Computed values

Within PET-OMAD-S (machine-learned potential), SrCa₂NBi (space group P4/mmm, #123) is found to have a bulk modulus of 52 GPa.

D022 VNi₃ was studied in DFT-PBEsol, where its bulk modulus equals 241 GPa.

Within DFT-PBEsol, hafnium diselenide (space group P2₁/c, #14) is found to have a bulk modulus of 58 GPa.

Experiment gives ScSb (Fm-3m) a bulk modulus of 58 GPa (powder, synchrotron X-ray diffraction under pressure). Within DFT-PBEsol, rock-salt scandium antimonide (space group Fm-3m, #225) is found to have a bulk modulus of 72 GPa.

Within DFT-PBEsol, Zr₂TiB₆ (space group R-3m, #166) is found to have a bulk modulus of 253 GPa.

NbFeSb (space group F-43m) (at 3 GPa) was studied in DFT-PBEsol, where its bulk modulus equals 198 GPa.

Within DFT-PBEsol, CsCl-type LaIn (space group Pm-3m) is found to have a bulk modulus of 54 GPa.

Within DFT (LDA), Lu₂VPO₈ (space group I-4m2, #119) is found to have a bulk modulus of 167 GPa.

defect chalcopyrite mercury gallium telluride was studied in DFT-PBEsol, where its bulk modulus equals 31 GPa.

Within DFT-PBEsol, L12 Ag₃In is found to have a bulk modulus of 104 GPa.

AgCuAl₂ (space group P2/m, #10) was studied in PET-OMAD-S (machine-learned potential), where its bulk modulus equals 112 GPa.

In experiments on BaS (Fm-3m), the bulk modulus is 55.1 GPa (powder, isothermal, pressure derivative assumed 5.5, static compression). Within DFT-PBEsol, B1 barium sulphide (+1% (001) biaxial strain) is found to have a bulk modulus of 43 GPa.